Calculated properties

* IrCo₂NiSi₈ (P4/mmm, No. 123), at 4 GPa: GGA-PBEsol calculated band gap 0.00 eV
* BiTaBr₈ (P2/m, No. 10): HSE06@PBE calculated band gap 1.50 eV
* YBiO4 (I41/amd): GGA-PBEsol calculated band gap 0.80 eV
* ZnSn₃Te₄ (Pm-3m, No. 221): GGA-PBE calculated band gap 0.00 eV
* ordered GaTe₀.₅Se₀.₅ (P-6m2, No. 187), -2% biaxial strain in the (0001) plane: PBE+D3(BJ) calculated band gap 0.61 eV [experiment: GaTe0.5Se0.5 (alloy, monoclinic, C2/m): band gap = 1.8 eV (nanostructure, photoluminescence)]
* ScGa2AlN4 (Cmmm), on the lattice of ScIn2AlN4: GGA-PBE calculated band gap 0.00 eV
* ordered WS₁.₂₅Se₀.₇₅ (P3m1, No. 156), -2% biaxial strain in the (0001) plane: PBE+D3(BJ) calculated band gap 0.50 eV
* Na₂Mn₂AsSb (P4mm, No. 99), -2.25% biaxial strain in the (001) plane: GGA-PBEsol (remark: doubtful: the gap is so narrow that the bands may be crossed or inverted) calculated band gap 0.09 eV
* WSeTe, sheet, +2.4% biaxial strain in its plane: rev-vdW-DF2 calculated band gap 1.10 eV
* Ta₂WMo₃C₆ (Cm, No. 8), +3% uniaxial strain along [001]: GGA-PBEsol calculated band gap 0.00 eV
* Mg₆S₄TeSe (P3, No. 143), -3.6% biaxial strain in the (0001) plane, other dimensions held: LDA calculated band gap 2.55 eV
* Bi₂InSbSe₆, free-standing 2D crystal: PBE+D4 calculated band gap 0.76 eV
* BiOF (R-3m, No. 166), -2.4% biaxial strain in the (0001) plane: GW (G₀W₀@PBE) calculated band gap 3.97 eV [experiment: unstrained BiOF (P4/nmm): band gap = 3.93 eV (powder, diffuse reflectance)]
* ordered ZnSe₀.₅Te₀.₅ (P3m1, No. 156), -1.2% uniaxial strain along [0001]: HSE06@PBE calculated band gap 1.38 eV [experiment: unstrained ZnSe0.5Te0.5 (alloy, F-43m): band gap = 2.3 eV]
* InN (P-6m2), at 3 GPa: HSE03 calculated band gap 0.00 eV [experiment: InN (wurtzite, P63mc) at ambient pressure: band gap = 0.7 eV (298 K, approximate)]
* GaP: GGA-PBE calculated band gap 1.59 eV [experiment: band gap = 2.24 eV (300 K)]
* Ba2FeTeO6 (I4/mmm): BLYP+U calculated band gap 0.00 eV
* PbGeO₂, free-standing 2D crystal: HSE06 calculated band gap 3.25 eV
* Mg3ZnF8 (C2/m): GGA-PBE calculated band gap 5.65 eV
* V₂RuCoSi₂ (Pmn2₁, No. 31): WC calculated band gap 0.00 eV
* ordered In₀.₅Ga₀.₅N (P-4m2, No. 115), -1% biaxial strain in the (001) plane: HSE06@PBE calculated band gap 1.16 eV [experiment: In0.5Ga0.5N (alloy, wurtzite, P63mc): band gap = 1.75 eV (film, 295 K, optical absorption)]
* hexagonal diamond Si (P63/mmc): HSE06 calculated band gap 1.05 eV [experiment: band gap = 1.2 eV (4-layer polytype, optical transmission)]
* Ga₂Al₃As₄Sb (R3m, No. 160): GGA-PBE (remark: doubtful: the gap is so narrow that the bands may be crossed or inverted) calculated band gap 0.06 eV
* ordered In₀.₅Ga₀.₅Sb (P3m1, No. 156), -2% biaxial strain in the (10-10) plane: HSE06 (remark: doubtful: the step to a band edge, which was taken from another method's bands, may not hold here) calculated band gap 0.00 eV [experiment: unstrained In0.5Ga0.5Sb (alloy, F-43m): band gap = 0.34 eV]